ScAlN₂ (space group R3m) was studied in GGA-PBEsol, where its minimum optical phonon frequency ω_min at the Γ point (imaginary modes negative) equals 161.6 cm-1, its lattice thermal conductivity (κ_xx + κ_yy + κ_zz)/3 at 300 K equals 75.48 W/m·K, its in-plane (⊥ c) lattice thermal conductivity at 300 K equals 88.94 W/m·K, its κ_L along the c axis at 300 K equals 48.56 W/m·K and its mean κ_lat of the monoisotopic crystal at T = 300 K equals 75.53 W/m·K.
MgZn3Se2Te2 (space group P3m1) was studied in GGA-PBEsol, where its minimum optical phonon frequency ω_min at the Γ point (imaginary modes negative) equals 26.21 cm-1.
VZrS3Te (space group P3m1) was studied in HSE06+D3(BJ), where its minimum optical phonon frequency ω_min at the Γ point (imaginary modes negative) equals 34.14 cm-1.
wurtzite InP (space group P6₃mc) (-0.8% uniaxial strain parallel to [11-20]) was studied in HSE, where its minimum optical phonon frequency ω_min at the Γ point (imaginary modes negative) equals 55.57 cm-1.
Within HSE, Sb2GaN2As (space group P3m1) (on the lattice of In2GaN2As) is found to have a minimum optical phonon frequency ω_min at the Γ point (imaginary modes negative) of -27.21 cm-1.
V4Mo (space group R-3m) (at 4 GPa) was studied in GGA-PBEsol, where its minimum optical phonon frequency ω_min at the Γ point (imaginary modes negative) equals 217.1 cm-1.
Within GGA-PBEsol, GaAlN₂ (space group Cm) is found to have a minimum optical phonon frequency ω_min at the Γ point (imaginary modes negative) of 152.0 cm-1, a mean electronic dielectric constant ε_∞ of 5.169 and a long-wavelength index of refraction (isotropic average) of 2.274. In experiments on Al0.5Ga0.5N (alloy, P63mc), the electronic permittivity is 4.4 (film, in the basal plane, infrared ellipsometry).
YGaH₆ (space group R-3m) was studied in r²SCAN, where its minimum optical phonon frequency ω_min at the Γ point (imaginary modes negative) equals -456.5 cm-1.
V₂Se (space group P4/nmm) was studied in r²SCAN+D3(BJ), where its minimum optical phonon frequency ω_min at the Γ point (imaginary modes negative) equals 44.33 cm-1.
Within GGA-PBEsol, Hf₃PbC (space group Cmcm) is found to have a minimum optical phonon frequency ω_min at the Γ point (imaginary modes negative) of 71.12 cm-1.
B₂BrI₅ (space group Pm) (under 2 GPa pressure) was studied in r²SCAN+D3(BJ), where its minimum optical phonon frequency ω_min at the Γ point (imaginary modes negative) equals 38.83 cm-1.
pyrite-type PtSb2 (space group Pa-3) (-2.25% biaxial strain in the (001) plane) was studied in LDA, where its minimum optical phonon frequency ω_min at the Γ point (imaginary modes negative) equals 74.83 cm-1.